Simulation summary

## cadmium silicon diphosphide chalcopyrite
BLYP results
volume: 23.1 Å³/atom

## monoclinic KNa₂PO₃S (Cm)
DFT (PBEsol) results
remark: without LO-TO splitting
highest zone-center phonon frequency: 1028 cm-1

## monoclinic vanadium(II) sulfide (Cm), constrained to the NbS lattice
HSE12s results
largest spin moment on one atom: 2.336 μB

## monoclinic Mg₂CoZn₂Cu (C2/m)
r2SCAN meta-GGA results
mean distance from Zn to its 6 nearest neighbours: 2.471 Å
mean distance from Cu to its 6 nearest neighbours: 2.493 Å

## cubic Ba₂ZrSnO₆ (Fm3̄m)
PBE0-1/3 results
calculated band gap: 7.44 eV
measured: BaZr0.5Sn0.5O3 (alloy, Pm-3m): band gap = 4.2 eV (UV-vis diffuse reflectance at room temperature)

## tetragonal PtMn (P4/mmm), under biaxial strain of +2.25% in the (110) plane, other dimensions fixed
optB88-vdW results
net magnetic moment: 0.00 μB/atom

## Ba2Ir2RhAuB4 (C222)
DFT (PBEsol) results
formation energy: -0.31 eV/atom

## chalcopyrite cadmium germanium diarsenide
DFT (PBEsol) results
volume: 25.0 Å³/atom

## orthorhombic ordered Ge₀.₃Si₀.₇ (Imm2), uniaxial strain ε = +1% along [010]
GFN1-xTB (tight binding) results
lowest optical phonon at the zone centre (negative if imaginary): 69.37 cm⁻¹

## rhombohedral Ba₄As₂HBr (R3̄m), under biaxial strain of -1.5% in the (0001) plane
HSE06 hybrid DFT results
calculated smallest direct gap: 1.892 eV
energy relative to the unstrained cell: 2.514 meV/atom
mean in-plane stress, positive in tension: -0.763 GPa

## tetragonal Ni₂AgIn (P4/mmm)
HSE06 hybrid DFT results
remark: doubtful
mean Fermi velocity: 5.730 10⁵ m/s

## tetragonal CaPb₂SnTe₄ (P4/mmm)
GW (G0W0 from r2SCAN) results
calculated smallest direct gap: 0.885 eV